DFT results

Calculations on Sn2PbCdTe4 in Cmmm with PBEsol yield a formation enthalpy of -0.30 eV per atom.

With N12, we obtain for TaSn3S2Se6 in P3m1, No. 156 (remark: doubtful: it includes the strain energy of another functional's geometry) a formation enthalpy of -0.41 eV per atom.

In the lab, CoPt (P4/mmm) shows a formation enthalpy of -0.13 eV/atom (thermochemical compilation). With PBEsol, we obtain for CoPt in P-3m1, No. 164 a formation enthalpy of -0.01 eV per atom.

Calculations on C28H10F8S4 in P2_1/c, No. 14 with rVV10 yield a formation enthalpy of -0.32 eV per atom.

With HSE06, we obtain for Fe4Cd3Ge in P4/mmm, No. 123 (remark: doubtful: it relaxed to a cell whose proportions differ from the given one's by over 8%) a formation enthalpy of 0.20 eV per atom.

With WC, we obtain for Mg3LiAg2 in P4/mmm, No. 123 a formation enthalpy of -0.21 eV per atom.

With PBEsol, we obtain for Co4NiPt3 in Cm, No. 8 a formation enthalpy of -0.02 eV per atom.

Calculations on FePt3Pd3 in Cm, No. 8 with HSE06 (remark: doubtful: it includes the strain energy of another functional's geometry) yield a formation enthalpy of -0.23 eV per atom.

Calculations on Hf4NiGaN2 in P-6m2 with PBEsol yield a formation enthalpy of -1.14 eV per atom.

Calculations on NbRu3O8 in C2/m, No. 12 with PBEsol yield a formation enthalpy of -1.52 eV per atom.

Calculations on SrHg2Sn2 in P2_1/m, No. 11 with PBEsol yield a formation enthalpy of -0.39 eV per atom.

Calculations on YRu in Pm-3m, No. 221 with HSE06 yield a formation enthalpy of -0.42 eV per atom.